crystal; symmetry; system; method; remark; result; lab value
MgHf5N6; C2/m; -; r2SCAN, for the best-conducting or the mean polarisation; -; energy of the lowest plasmon for the best-conducting or the mean polarisation 2.98 eV; -
Ag₂O₅Sr₃; Immm; -; HSE06; -; "calculated least direct gap 1.38 eV; density 6.04 g/cm³; energy above competing phases 35 meV/atom"; -
Au₅Cr; Cmmm; -; r2SCAN+rVV10; -; "density 16.93 g/cm³; energy above competing phases 12 meV/atom; cohesive energy 3.80 eV/atom; states at Fermi level 0.25 per eV per atom"; -
wurtzite-stannite copper cadmium germanium sulfide; -; -; r2SCANh; -; "calculated least direct gap 1.55 eV; density 4.62 g/cm³; energy above competing phases -16 meV/atom"; band gap = 2.05 eV (orthorhombic wurtzite-like, quoted from earlier experiment), density = 4.6067 g/cm³ (orthorhombic, from X-ray cell)
La₃O₇W; Cmcm; -; HSE06; -; "largest atomic moment 0.46 μB; magnetisation 0.07 T"; -
Ba(IO₃)₂ (barium iodate); C2/c; -; r2SCANh; -; "calculated least direct gap 5.04 eV; calculated band gap with spin-orbit coupling 4.92 eV; density 4.84 g/cm³; energy above competing phases -143 meV/atom"; density = 5.23 g/cm³ (293 K)
BBaOs; Pmmn; -; vdW-DF3-opt2; -; "density 7.32 g/cm³; energy above competing phases 57 meV/atom; states at Fermi level 1.07 per eV per atom"; -
CuGaMgSe₃; Cm; -; r2SCAN+rVV10 with independent particles and HSE06's gap, at long wavelengths; -; "long-wave birefringence by independent particles 0.046; long-wave refractive index by independent particles 2.56"; -
B₂C₆Ca; Fmm2; -; perturbation theory (r2SCAN); -; electronic permittivity, as AMSET was given it 10.2; -
Sn3Te4; R-3m; -; r2SCAN+rVV10; -; bulk modulus 32 GPa; -
AgCd₂GaS₂Se₂; Cm; -; strained cells' stresses (r2SCAN+rVV10); -; longitudinal modulus, as AMSET was given it 73 GPa; -
In₆IrO₁₂; R3̄; -; r²SCAN; -; "shear modulus 63 GPa; Young's modulus 169 GPa"; -
ilmenite-type LN; R3̄; -; r²SCAN; -; bulk modulus 91 GPa; LiNbO3 (R3c): bulk modulus = 112 GPa
Co₂₄Pt₅; I4̄3m; -; PBEsol; -; formation energy -0.01 eV per atom; -
Zn2SeS; P-4m2; -; strained cells' levels (r2SCAN, without spin-orbit coupling); -; holes' deformation potential 2.1 eV; -
YBO₃ (yttrium borate); Cmcm; -; an optimally tuned hybrid (PBE-based, with a spin-orbit correction); -; calculated excess of the least direct gap over the band gap, by the optimally tuned hybrid 0.04 eV; -
PbSiO₃ (lead metasilicate); R3̄; -; perturbation theory (r2SCAN); -; electronic permittivity, as AMSET was given it 4.1; -
Y12Fe5C15; P-62m; -; r²SCAN; -; "density 5.29 g/cm³; energy above competing phases -6 meV/atom; cohesive energy 6.25 eV/atom; states at Fermi level 0.27 per eV per atom"; -
CCaRh₃; Pm3̄m; -; r²SCAN; the magnetic order is undecided; "largest atomic moment 0.14 μB; magnetisation 0.07 T; size of the spin polarisation at Fermi level 3 %; lead of parallel spins over the best other order 0.0 meV per magnetic atom"; -
Li₂Ni₅O₉; P1; -; r²SCAN; -; formation energy -1.28 eV per atom; -
As₃OSr₃Ta; Pnma; -; Boltzmann equation in r2SCAN+rVV10; -; "share of the lattice thermal conductivity that is tunnelling between modes at 300 K by the Boltzmann equation in r2SCAN 4.44 %; ratio of the best direction's lattice thermal conductivity to the worst's at 300 K by the Boltzmann equation in r2SCAN 1.86; lattice thermal conductivity in its worst direction at 300 K by the Boltzmann equation in r2SCAN 2.31 W/(m K); mean width of the phonons, as a share of their frequency, at 300 K by the Boltzmann equation in r2SCAN 1.15 %; mean lattice thermal conductivity at 300 K by the Boltzmann equation in r2SCAN 3.51 W/(m K)"; -
Nd2Mo4O15; P-1; (001) surface; r²SCAN; -; surface energy 0.51 J/m²; -
Ca₃MoO₆; R3̄; -; r2SCAN, of the electrons alone, at long wavelengths; -; "birefringence 0.050; refractive index 1.999"; -
C₄NiSc₃; Immm; -; r²SCAN; -; "ratio of the second-greatest to the greatest of the three principal plasma energies 0.82; share of sunlight that a flat surface absorbs 52 %; transmittance of daylight through a film 10 nm thick 45 %; plasmonic quality −ε1/ε2 at 633 nm 0.16; reflectance at 633 nm 46 %; contrast of the reflectance between polarisations at 633 nm 49 points"; -